trigonal ordered Sc$_{0.5}$In$_{0.5}$N [P3m1]; SevenNet-l3i5 (machine-learned potential); atomic volume 15.0 A^3/atom
tetragonal Zn$_4$Au$_5$Si [P4/mmm]; vdW-DF3-opt2 (remark: doubtful: it includes the strain energy of another functional's geometry); E$_f$ -0.10 eV per atom
hexagonal ZnCsP [P$\bar{6}$m2], [1$\bar{1}$00] axis strained uniaxially by -2.4%; mTASK; CBM effective mass 0.38 m₀
monoclinic TiAsS$_4$ [P2/m]; rev-vdW-DF2; R at 589 nm 34.67 %; 589 nm refractive index 2.846; optical extinction coefficient at a wavelength of 589 nm 1.623; 193 nm refractive index 0.923; optical extinction coefficient at a wavelength of 193 nm 2.394
monoclinic Hg$_6$S$_2$Se$_3$Te [Pm]; Stillinger-Weber (force field); bulk modulus B 54 GPa
orthorhombic HfO$_2$ (hafnium oxide) [Pbcn], [001] axis strained uniaxially by +0.75%; r2SCAN; calculated minimum direct energy gap 5.308 eV; vs measured: unstrained HfO2 (monoclinic, P21/c): smallest direct gap 5.61 eV (powder, 300 K, diffuse reflectance)
tetragonal strontium hafnate, [110] axis strained uniaxially by +0.75%; HSE06; unit-cell edge length a 5.749 angstrom; lattice parameter c 8.241 angstrom; density 7.659 g cm⁻³; average nearest-neighbor distance 2.178 angstrom; minimum first-shell distance around Hf 2.060 angstrom; maximum distance from Hf to its first-shell neighbors 2.080 angstrom; vs measured: unstrained SrHfO3 (orthorhombic perovskite, Pnma): density 7.6 g/cm³
orthorhombic MoWC [Pca2$_1$]; optB88-vdW; N(E) within ~0.4 eV of E$_F$ 0.552 states/eV per atom